Task: estimate the GW (G0W0@PBE) result for zinc-blende AgBr.
Answer: theoretical direct gap Eg,dir 2.220 eV
Experiment gives AgBr (phase not stated) a smallest direct gap of 4.44 eV (4.2 K, exciton peak plus binding energy, optical absorption).

Q: What does PBEsol give for Th2N2BrCl (P21/m) (+3% biaxial strain in the (001) plane)?
A: The theoretical VBM–CBM gap is 2.46 eV.

Task: estimate the CHGNet 0.3.0+D3(BJ) (machine-learned potential) result for SnSSe (P3m1, no. 156) (biaxially strained by -1.2% in the (0001) plane).
Answer: mean atomic volume 23.2 Å^3/atom

Q: What does vdW-DF-cx give for TaNbS5 (Amm2)?
A: The mean atomic volume is 24.1 Å^3/atom.

Task: estimate the PBE result for half-Heusler MgAuSn.
Answer: average DOS within approximately ±0.2 eV of the Fermi level 0.352 states/eV per atom, mean carrier speed at the Fermi energy 9.700 10⁵ m/s, ħω_p (directional average) 6.365 eV and product of resistivity and electron mean free path, averaged over directions 12.65 10⁻¹⁶ Ω m²

Task: estimate the r2SCAN result for W3MoTe8 (Pm).
Answer: average DOS within approximately ±0.4 eV of the Fermi level 0.270 states/eV per atom

Q: What does optB88-vdW give for Ni3Sn2Sb2 (C2/m, no. 12) (+2% (100) biaxial strain, out-of-plane dimension fixed)?
A: The average DOS within approximately ±0.2 eV of the Fermi level is 0.518 states/eV per atom, the elastic strain energy is 9.652 meV per atom and the mean in-plane stress σ∥ (positive = tensile) is 3.707 GPa.

Q: What does PBE give for beta-NaS (under uniaxial strain of +1% in the [0001] direction, other dimensions fixed)?
A: The elastic strain energy is 0.201 meV per atom and the uniaxial stress (tension positive) is 0.460 GPa.

Task: estimate the PBE+D3(BJ) result for NbW3S8 (Pmm2) (+0.5% biaxial strain in the (010) plane).
Answer: longest S bond length in the first coordination shell 2.455 Å and (010) out-of-plane strain -0.132 %

Q: What does PBE+D3(BJ) give for Au2BrI (Amm2, no. 38)?
A: The DOS(EF) is 0.082 states/eV per atom, the Voigt–Reuss–Hill shear modulus is 9.00 GPa, the polycrystalline Young's modulus (Hill) is 24.05 GPa and the Hill-averaged Poisson ratio is 0.336.

Task: estimate the PBEsol result for monoclinic HfO2 (P2_1/c, no. 14).
Answer: a-axis lattice constant 5.078 Å, unit cell dimension b 5.157 Å, cell parameter along the c axis 5.246 Å, density 10.32 g/cm^3, mean nearest-neighbor separation 2.065 Å and ∠(a, c) of the conventional cell 99.65 °
In experiments on it, a = 5.116, b = 5.172, c = 5.295 Å (on the paper's own axes) and the density is 10.108 g/cm³ (monoclinic, baddeleyite type, 298 K, X-ray density).

Q: What does PBEsol give for As2Sb2S3Te3 (Cm, no. 8)?
A: The mean atomic volume is 26.0 Å^3/atom.